Calculated properties

* Al3NPAs (P3m1), in the unit cell of Ga3NPAs: HSE03 computed bandgap 0.0 eV
* ZrTa2WC4 (Cmmm), biaxially strained by +3% in the (010) plane: PBE computed bandgap 0.0 eV
* Al2B3N5 (Cm), biaxially strained by -3% in the (001) plane: HSE06 computed bandgap 3.7 eV
* GaAlN2 (P3m1), P3m1 configuration, 17% heteroatomic pairs: HSE06@PBE computed bandgap 3.9 eV
* SnSiO4 (Pmn21), -2.4% biaxial strain in the (001) plane: PBE+D3 computed bandgap 1.8 eV
* Cd3ZnS3Se (Pm), +2.25% [010] uniaxial strain: GLLB-SC computed bandgap 2.3 eV
* InGaSSe (P-6m2), +2% biaxial strain in the (0001) plane, other dimensions held: rVV10 computed bandgap 0.2 eV
* germanium(II) telluride, two-dimensional crystal: HSE06@PBE computed bandgap 0.9 eV
* 2H-gallium monosulfide, biaxially strained by +1.6% in the (0001) plane: HSE06@PBE computed bandgap 2.1 eV; vs measured: unstrained GaS (layered hexagonal, P63/mmc): band gap = 2.52 eV (photoconductivity spectroscopy)
* manganous ferrite (F-43m), in the unit cell of MnAl2O4: HSE06 computed bandgap 0.0 eV; vs measured: MnFe2O4 (Fd-3m): band gap = 1.5 eV (nanostructure, 6 nm, diffuse reflectance)
* wurtzite zinc monosulfide (P6_3mc), biaxially strained by -1.2% in the (11-20) plane: HSE06@PBE computed bandgap 3.3 eV; vs measured: unstrained ZnS (2H, P63mc): band gap = 3.91 eV (2 K, gap at Gamma)
* Mo9PtCoCu (P4mm): LDA computed bandgap 0.0 eV
* rock-salt NaCl (Fm-3m): PBEsol0 computed bandgap 7.2 eV; vs measured: band gap = 8.5 eV (NaCl type)
* TiTa2Co9 (P4/mmm): PBEsol computed bandgap 0.0 eV
* AlScCl6 (R3): PBE+D3(BJ) computed bandgap 3.7 eV
* ZrTiS2Se2, two-dimensional crystal: PBE (remark: doubtful: so small a gap may close between the k-points) computed bandgap 0.1 eV
* Lu2HgS4 (Fd-3m): HSE06@PBE computed bandgap 1.3 eV
* SrY (Cmmm): PBEsol computed bandgap 0.0 eV
* Sn2GeSiO8 (I-4): HSE06 computed bandgap 3.4 eV
* SnGeSeTe (Pmn2_1): GW (G₀W₀@PBE) computed bandgap 0.5 eV
* Cd4AlVO8 (P2/m): PBE computed bandgap 0.4 eV
* B1 lithium bromide, at 5 GPa: TPSS computed bandgap 5.9 eV; vs measured: LiBr (Fm-3m) at ambient pressure: optical gap = 7.2 eV (lowest absorption peak)
* ZrTi3Se8 (P-4m2): rSCAN computed bandgap 0.0 eV
* lithium cesium chromate (F-43m): PBEsol computed bandgap 2.8 eV